Simulation summary

Sb2Te3 in Pnma, temperature: 600, bands: hse06, carriers: electrons, doping: 19 by r²SCAN's bands fitted to HSE06's (with spin-orbit coupling) => E<sub>g</sub> of the adopted band structure in HSE06 with spin-orbit interaction 0.45 eV
hexagonal SrMg<sub>5</sub> in P6/mmm by r2SCAN => density 2.08 g/cc, ΔE vs. competing phases 19 meV/atom, cohesive energy per atom 1.78 eV per atom, electronic DOS g(E<sub>F</sub>) 0.53 per eV per atom
rhombohedral CsLaS<sub>2</sub> in R-3m by r²SCAN+rVV10 => magnetic moment 0.00 μB/atom
orthorhombic Nb<sub>3</sub>MoC<sub>4</sub> in Cmmm by r2SCAN => density 7.96 g/cc, ΔE vs. competing phases 80 meV/atom, cohesive energy per atom 7.37 eV per atom, electronic DOS g(E<sub>F</sub>) 0.35 per eV per atom
trigonal CaZn<sub>2</sub>Al<sub>2</sub>Ge<sub>2</sub> in P-3m1 by r2SCAN => density 4.29 g/cc, ΔE vs. competing phases 31 meV/atom, cohesive energy per atom 3.17 eV per atom, electronic DOS g(E<sub>F</sub>) 0.10 per eV per atom
orthorhombic K<sub>2</sub>NaAgAl<sub>4</sub>S<sub>8</sub> (011) surface in P2<sub>1</sub>2<sub>1</sub>2<sub>1</sub> by r²SCAN+rVV10 => specific surface energy 0.65 J m⁻²
monoclinic Sr<sub>2</sub>Bi<sub>2</sub>ZnTi<sub>3</sub>O<sub>12</sub> (10-1) surface in C2 by r2SCAN => specific surface energy 1.07 J m⁻²
alpha-PbO2-type germania, element: Ge by harmonic phonons in HSE06 (as a correction to r²SCAN's) => wavenumber of the lowest-lying q = 0 optical phonon at the HSE06 level (negative for an unstable mode) 200 cm⁻¹, highest Γ-point phonon frequency without LO-TO splitting (HSE06) 834 cm⁻¹, minimum phonon frequency over cell-doubling q-points from HSE06 (negative values denote imaginary frequencies) 133 cm⁻¹, largest imaginary phonon frequency (HSE06, given as negative, 0 if none) 0 cm⁻¹, maximum phonon frequency (HSE06) 836 cm⁻¹, average phonon frequency (HSE06) 461 cm⁻¹; vs experimental value: GeO2 (rutile-type, P42/mnm): highest zone-centre phonon = 873 cm⁻¹ (300 K, micro-Raman spectroscopy)
Ni5Al6O14 in P-1 by HSE06 => cutoff MFP giving half of the total lattice thermal conductivity at 300 K by the BTE with the HSE06 hybrid functional 86.3 nm, fractional four-phonon scattering rate Γ<sub>4</sub>/Γ<sub>tot</sub> of heat-carrying phonons at 300 K from the HSE06 Boltzmann transport equation (BTE) 4.0 %
orthorhombic VO<sub>2</sub>F (vanadium dioxyfluoride) in Cmm2 by r²SCAN+U => volume per atom 14.1 Å³ per atom
ZnO in F-43m, temperature: 300, grain: 20 by r2SCAN => LTC in the direction of easiest heat flow at 300 K from the phonon Boltzmann equation at the r2SCAN level 52.90 W/mK, isotropic average of the lattice thermal conductivity tensor at 300 K without isotopic disorder (phonon Boltzmann equation, r2SCAN meta-GGA) 59.42 W/mK, 4ph scattering rate Γ<sub>4ph</sub> normalised by the total rate for heat-carrying modes at 300 K (BTE with r2SCAN force constants) 14.0 %, thermal-conductivity-weighted median phonon mean free path at 300 K from r2SCAN BTE calculations 122.7 nm, lattice thermal conductivity along the a axis at 300 K from the Boltzmann transport equation with r2SCAN 52.90 W/mK, r2SCAN lattice thermal conductivity κ<sub>L</sub> in the b direction at 300 K from the phonon Boltzmann equation 52.90 W/mK; vs experimental value: ZnO (wurtzite, P63mc): thermal conductivity = 60 W/(m K) (in the basal plane)
monoclinic Pb<sub>2</sub>Re<sub>2</sub>O<sub>9</sub> in C2/c by r2SCAN => magnetic moment 0.00 μB/atom